Calculated properties

Calculations on BaPd4Sb12 (space group Im-3, #204) with a learned potential, Reuss's bound at 300 K, on a structure that the potential relaxed and DFT didn't yield a Reuss-averaged bulk modulus B_R at room temperature (ML potential) of 78.3 GPa. With a learned potential, Reuss's bound at 300 K, on a structure that the potential relaxed and DFT didn't, we obtain for HgKP (space group P63/mmc, #194) a Reuss-averaged bulk modulus B_R at room temperature (ML potential) of 28.4 GPa. Calculations on LiLuPd2 (space group Fm-3m, #225) with a learned potential, Reuss's bound at 300 K, on a structure that the potential relaxed and DFT didn't yield a Reuss-averaged bulk modulus B_R at room temperature (ML potential) of 88.2 GPa. With a learned potential, Reuss's bound at 300 K, on a structure that the potential relaxed and DFT didn't, we obtain for Cu3InMg4Pd2 (space group P4/mmm, #123) a Reuss-averaged bulk modulus B_R at room temperature (ML potential) of 80.2 GPa. With a learned potential, Reuss's bound at 300 K, on a structure that the potential relaxed and DFT didn't, we obtain for BGe3V2Zr3 (space group P63/mcm, #193) a Reuss-averaged bulk modulus B_R at room temperature (ML potential) of 153.4 GPa. Calculations on Au4Hg3 (space group R-3m, #166) with PET-OMAD, Reuss's bound at 300 K (on a structure that the potential relaxed and DFT didn't) yield a Reuss-averaged bulk modulus B_R at room temperature (ML potential) of 92 GPa. With a learned potential, Reuss's bound at 300 K, on a structure that the potential relaxed and DFT didn't, we obtain for CdIn3Pd2 (space group Pmma, #51) a Reuss-averaged bulk modulus B_R at room temperature (ML potential) of 85.6 GPa. With a learned potential, Reuss's bound at 300 K, on a structure that the potential relaxed and DFT didn't, we obtain for Si2Zr3 (space group P4/mbm, #127) a Reuss-averaged bulk modulus B_R at room temperature (ML potential) of 136.9 GPa. Calculations on B2GaRh5Zn2 (space group P4/mbm, #127) with a learned potential, Reuss's bound at 300 K, on a structure that the potential relaxed and DFT didn't yield a Reuss-averaged bulk modulus B_R at room temperature (ML potential) of 208.8 GPa. With PET-OMat, Reuss's bound at 300 K (on a structure that the potential relaxed and DFT didn't), we obtain for Re2Si2Th (space group Imma, #74) a Reuss-averaged bulk modulus B_R at room temperature (ML potential) of 153 GPa. With a learned potential, Reuss's bound at 300 K, on a structure that the potential relaxed and DFT didn't, we obtain for palladium monogermanide (PdGe) (space group Pnma, #62) a Reuss-averaged bulk modulus B_R at room temperature (ML potential) of 140.3 GPa. Calculations on Pd3Se2Tl2 (space group R-3m, #166) with PET-OMAD, Reuss's bound at 300 K (on a structure that the potential relaxed and DFT didn't) yield a Reuss-averaged bulk modulus B_R at room temperature (ML potential) of 60 GPa. Calculations on filled skutterudite LaOs4P12 with a learned potential, Reuss's bound at 300 K, on a structure that the potential relaxed and DFT didn't yield a Reuss-averaged bulk modulus B_R at room temperature (ML potential) of 186.1 GPa. In the lab, it shows a bulk modulus of 190 GPa (powder, high-pressure synchrotron XRD). Calculations on Bi2MgNa4 (space group R3m, #160) with PET-OMAD, Reuss's bound at 300 K (on a structure that the potential relaxed and DFT didn't) yield a Reuss-averaged bulk modulus B_R at room temperature (ML potential) of 19 GPa. With a learned potential, Reuss's bound at 300 K, on a structure that the potential relaxed and DFT didn't, we obtain for Pd16S7 (space group I-43m) a Reuss-averaged bulk modulus B_R at room temperature (ML potential) of 151.2 GPa. Calculations on Tb2Rh3In (space group R-3m) with a learned potential, Reuss's bound at 300 K, on a structure that the potential relaxed and DFT didn't yield a Reuss-averaged bulk modulus B_R at room temperature (ML potential) of 126.3 GPa.